{"formula": "tetragonal Zr2HfN3", "sg": "I4/mmm", "xc": "optB86b-vdW", "density of states within about 0.2 eV of the Fermi energy [states/eV per atom]": 0.312}
{"formula": "Mg2CuPAs", "sg": "P3m1", "xc": "PBE", "density of states within about 0.2 eV of the Fermi energy [states/eV per atom]": 0.342}
{"formula": "WN", "sg": "P63mc", "measured": "WN (phase not stated): Young's modulus = 390 GPa (single crystal)", "xc": "PBE", "density of states within about 0.2 eV of the Fermi energy [states/eV per atom]": 0.699, "E − E(WC-type) [meV/atom]": 16.21, "modulus of rigidity (Hill average) [GPa]": 73.21, "VRH-averaged elastic modulus E [GPa]": 203.2}
{"formula": "cubic NiCoSi", "sg": "F-43m", "xc": "PBE", "density of states within about 0.2 eV of the Fermi energy [states/eV per atom]": 1.597, "mean carrier speed at the Fermi energy [10⁵ m/s]": 1.918, "near-EF spin polarization [%]": -66.94, "maximum spin magnetic moment on a single atom [μ_B]": 1.311}
{"formula": "SnCdTe2", "sg": "P4/mmm", "xc": "LDA (VWN)+SOC", "density of states within about 0.2 eV of the Fermi energy [states/eV per atom]": 0.258, "mean carrier speed at the Fermi energy [10⁵ m/s]": 6.292}
{"formula": "HfVSe2Te2", "case": "sheet", "xc": "PBEsol", "density of states within about 0.2 eV of the Fermi energy [states/eV per atom]": 0.500, "near-EF spin polarization [%]": 62.44, "maximum spin magnetic moment on a single atom [μ_B]": 1.374}
{"formula": "tetragonal VHfO4", "sg": "I-4m2", "case": "-3% equibiaxial strain in (001)", "xc": "PBE", "density of states within about 0.2 eV of the Fermi energy [states/eV per atom]": 0.582, "near-EF spin polarization [%]": 99.06, "maximum spin magnetic moment on a single atom [μ_B]": 1.031, "average in-plane normal stress (+ tensile, − compressive) [GPa]": -7.976}
{"formula": "cubic RhNiMo6", "sg": "Pm-3", "xc": "PBE", "density of states within about 0.2 eV of the Fermi energy [states/eV per atom]": 1.246}
{"formula": "orthorhombic ScNa3As2", "sg": "Cmmm", "xc": "r2SCAN", "remark": "doubtful", "density of states within about 0.2 eV of the Fermi energy [states/eV per atom]": 0.282}
{"formula": "tetragonal MoTa3", "sg": "P4/mmm", "case": "-1.5% equibiaxial strain in (001)", "xc": "PBEsol", "density of states within about 0.2 eV of the Fermi energy [states/eV per atom]": 1.067}
{"formula": "tetragonal CuZnO2", "sg": "P4/mmm", "xc": "PBE", "density of states within about 0.2 eV of the Fermi energy [states/eV per atom]": 0.192, "mean carrier speed at the Fermi energy [10⁵ m/s]": 6.158, "C11 [GPa]": 359.7, "C12 [GPa]": 216.7, "C13 [GPa]": 42.41, "C33 [GPa]": 230.7}
{"formula": "hexagonal VInP2Br2", "sg": "P-6m2", "case": "uniaxial strain ε = -3% along [1-100]", "xc": "revTPSS", "density of states within about 0.2 eV of the Fermi energy [states/eV per atom]": 0.571}
{"formula": "tetragonal WKN2F", "sg": "P4/mmm", "case": "with the lattice vectors of RbWN2F", "xc": "r2SCAN", "density of states within about 0.2 eV of the Fermi energy [states/eV per atom]": 0.324}
{"formula": "β′-RuTa", "case": "Cmmm symmetry prior to relaxation", "xc": "r2SCAN", "density of states within about 0.2 eV of the Fermi energy [states/eV per atom]": 0.919, "mean carrier speed at the Fermi energy [10⁵ m/s]": 5.214, "relative energy E_rel (reference: P4/mmm structure) [meV/atom]": 1.83}
{"formula": "cubic Tl", "sg": "Im-3m", "measured": "C11 = 43 GPa (at 523 K, by inelastic neutron scattering), C12 = 39 GPa (at 523 K, by inelastic neutron scattering), C44 = 12 GPa (at 523 K, by inelastic neutron scattering); Tl (P63/mmc): shear modulus = 2.67 GPa, Young's modulus = 8.27 GPa", "xc": "PBE", "density of states within about 0.2 eV of the Fermi energy [states/eV per atom]": 0.509, "modulus of rigidity (Hill average) [GPa]": 6.23, "VRH-averaged elastic modulus E [GPa]": 17.34, "C11 [GPa]": 30.69, "C12 [GPa]": 24.51, "C44 [GPa]": 9.93}
{"formula": "NbTaS2Se2", "case": "nanosheet, uniaxial strain εxx = +2%, x ∥ shortest lattice vector", "xc": "PBEsol", "density of states within about 0.2 eV of the Fermi energy [states/eV per atom]": 0.514, "E_strain [meV/atom]": 3.084, "uniaxial stress as force per unit width (positive for tension) [N/m]": 1.516}
{"formula": "hexagonal ZrHfN2", "sg": "P-6m2", "xc": "MS2", "density of states within about 0.2 eV of the Fermi energy [states/eV per atom]": 0.256}
{"formula": "hcp Mg", "sg": "P63/mmc", "xc": "PBEsol", "density of states within about 0.2 eV of the Fermi energy [states/eV per atom]": 0.427}
{"formula": "trigonal SnZnCu2O4", "sg": "P-3m1", "case": "at 2 gigapascals", "xc": "LDA", "density of states within about 0.2 eV of the Fermi energy [states/eV per atom]": 0.465, "near-EF spin polarization [%]": -28.73, "maximum spin magnetic moment on a single atom [μ_B]": 0.145}
{"formula": "orthorhombic WTiSi4", "sg": "F222", "xc": "PBEsol", "density of states within about 0.2 eV of the Fermi energy [states/eV per atom]": 0.332}
{"formula": "orthorhombic ZrSi3C4", "sg": "Pmm2", "xc": "rev-vdW-DF2", "density of states within about 0.2 eV of the Fermi energy [states/eV per atom]": 0.168}
{"formula": "rhombohedral Ir6GeAs", "sg": "R-3m", "xc": "LAK", "density of states within about 0.2 eV of the Fermi energy [states/eV per atom]": 0.682}
{"formula": "C54 TiSi2", "sg": "Fddd", "case": "at 7.5 gigapascals", "xc": "PBE", "density of states within about 0.2 eV of the Fermi energy [states/eV per atom]": 0.357}
{"formula": "Pt", "sg": "Fm-3m", "measured": "plasma energy = 6.6 eV (300 K, infrared Drude fit)", "xc": "PBE", "density of states within about 0.2 eV of the Fermi energy [states/eV per atom]": 1.893, "mean carrier speed at the Fermi energy [10⁵ m/s]": 4.003, "direction-averaged Drude plasma frequency [eV]": 8.445, "product of resistivity and electron mean free path, averaged over directions [10⁻¹⁶ Ω m²]": 3.617}
{"formula": "trigonal RuCr3CN3", "sg": "P3m1", "xc": "PBE", "density of states within about 0.2 eV of the Fermi energy [states/eV per atom]": 0.701}
{"formula": "Sn4Ge3Si3", "sg": "R3m", "case": "+5.4% shear strain between [11-20] and [0001]", "xc": "PBE", "density of states within about 0.2 eV of the Fermi energy [states/eV per atom]": 0.105, "E_strain [meV/atom]": 7.020, "tangential stress [GPa]": 1.492}
{"formula": "tetragonal CdSnS2", "sg": "P4/mmm", "case": "uniaxial [100] strain of +3%, laterally clamped", "xc": "r2SCAN", "density of states within about 0.2 eV of the Fermi energy [states/eV per atom]": 0.154, "mean carrier speed at the Fermi energy [10⁵ m/s]": 6.834, "E_strain [meV/atom]": 5.784, "uniaxial stress (tension positive) [GPa]": 2.960}
{"formula": "hcp Ag", "sg": "P63/mmc", "xc": "r2SCAN", "density of states within about 0.2 eV of the Fermi energy [states/eV per atom]": 0.266, "mean carrier speed at the Fermi energy [10⁵ m/s]": 14.43}
{"formula": "monoclinic InAg2", "sg": "Cm", "case": "-2.4% equibiaxial strain in (001)", "xc": "PBE", "density of states within about 0.2 eV of the Fermi energy [states/eV per atom]": 0.283, "E_strain [meV/atom]": 7.232, "average in-plane normal stress (+ tensile, − compressive) [GPa]": -2.476}
{"formula": "HfWO4", "sg": "Cmmm", "case": "-0.5% biaxial strain in the (001) plane", "xc": "BLYP", "density of states within about 0.2 eV of the Fermi energy [states/eV per atom]": 0.829, "E_strain [meV/atom]": 0.695, "average in-plane normal stress (+ tensile, − compressive) [GPa]": -1.537}
{"formula": "tetragonal PtCoFe6", "sg": "P4/mmm", "case": "+1% equibiaxial strain in (001)", "xc": "r2SCAN", "density of states within about 0.2 eV of the Fermi energy [states/eV per atom]": 0.399, "near-EF spin polarization [%]": -34.84, "maximum spin magnetic moment on a single atom [μ_B]": 2.949}
{"formula": "tetragonal Sn2GeC", "sg": "P-4m2", "xc": "r2SCAN", "density of states within about 0.2 eV of the Fermi energy [states/eV per atom]": 0.129}